CoIr (space group #194), under biaxial strain of +1.2% in the (0001) plane by PBE (remark: not the ground state) => computed bandgap 0.00 eV
CrNaO$_{2}$ (space group #12) by r2SCAN => maximum spin magnetic moment on a single atom 2.438 μB
LiSn2SbBr8 (space group P4mm) by PET-OMAD-S (machine-learned potential) (remark: doubtful: it includes the strain energy of another functional's geometry) => formation energy from the elements -0.77 eV/atom
Au₂PbHfO₄ (space group P3̄m1, no. 164), lattice fixed to that of Ag₂PbHfO₄ by r2SCAN (remark: doubtful) => near-Fermi-level density of states (DOS, window half-width ≈ 0.2 eV) 0.166 states/eV per atom
La$_{8}$N$_{4}$O$_{3}$Se$_{3}$ (space group #6) by PBE0@PBE => computed bandgap 2.56 eV
CuBaP (space group #194) by r2SCAN => near-Fermi-level density of states (DOS, window half-width ≈ 0.2 eV) 0.142 states/eV per atom
NbHf$_{2}$Mg (space group #25) by PBEsol => atomic volume 20.1 Å3/atom
SiGe (space group Pmma) by GW (G0W0 from PBE) => computed minimum direct band gap 1.049 eV
ordered Ta$_{0.8}$Nb$_{0.2}$P (space group #187) by PBEsol => ρ 10.41 g cm⁻³, average nearest-neighbour interatomic distance 2.519 Å, a 3.284 Å, c lattice constant 16.59 Å, P-site bond length averaged over the 6 nearest neighbours 2.519 Å
cubic CdO$_{2}$ by PBEsol => lowest zone-center optical phonon frequency (negative if imaginary) 79.94 cm-1, mean electronic dielectric constant ε$_{∞}$ 4.545, directionally averaged long-wavelength refractive index 2.132, extraordinary minus ordinary refractive index 0.000
HfNi2Sb (space group P63/mmc), -1.5% biaxial strain in the (11-20) plane by MACE-MPA-0 (machine-learned potential) => strain energy per atom 5.232 meV/atom, half-trace of the in-plane stress tensor (compression negative) -3.623 GPa
Al$_{9}$Sr$_{5}$ (space group #166), under biaxial strain of +2% in the (0001) plane by PBE => atomic volume 26.2 Å3/atom [observed: unstrained Al9Sr5 (R-3m): volume 25.47 Å³/atom (diffraction)]